Calculated properties

We ran PBEsol on a thin (10-10)-oriented layer of Pd2Te3 (about 11 Å thick, with S for the outermost Te) and found that its work function Φ is 5.43 eV.
When triclinic ZnSn2BeTe4 [P-1] is calculated with vdW-DF2, the average DOS within approximately ±0.4 eV of the Fermi level is 0.276 states/eV per atom.
When tetragonal GaAl5AuLa [P4mm] is calculated with r2SCAN, the ΔEf is -0.49 eV/atom.
We ran HSE06 on Mg substituting for Ir in D019 WIr3 [P63/mmc] (1 in 18) and found that its average DOS within approximately ±0.4 eV of the Fermi level is 0.419 states/eV per atom.
When Te substituting for Se in Zr2Se [P63/mmc] (1 in 8) is calculated with r2SCAN, the a-axis length is 3.525 Å, the unit-cell edge length c is 12.42 Å, the mean distance between the dopant and its 6 nearest neighbours is 2.868 Å and the change in cell volume per atom is 1.554 %.
Experiment gives Zn2PN3 (Cmc21) an optical gap of 3.7 eV (at an unstated temperature, by diffuse reflectance spectroscopy, on a powder). When a Hg substitutional on Zn in wurtzite-derived Zn2PN3 (6.25% Hg) is calculated with r2SCAN (remark: doubtful: the cell isn't fully relaxed), the calculated largest energy gap near the Fermi level is 2.667 eV and the calculated occupied-unoccupied gap is 2.667 eV.
We ran SOGGA on tetragonal CuMn4Ti5 [P4/mmm] (remark: doubtful: the run may have ended in a false, metastable or unconverged electronic or spin state) and found that its average DOS within approximately ±0.2 eV of the Fermi level is 1.171 states/eV per atom and its largest atomic spin magnetic moment is 0.000 μB.
When tetragonal NbTaHf2N2 [P4mm] is calculated with PBEsol+DMFT, the largest persistent d-electron local moment in the paramagnet is 0.104 μB, the largest instantaneous d-shell moment m_inst is 1.702 μB and the m*/m_band is 1.037.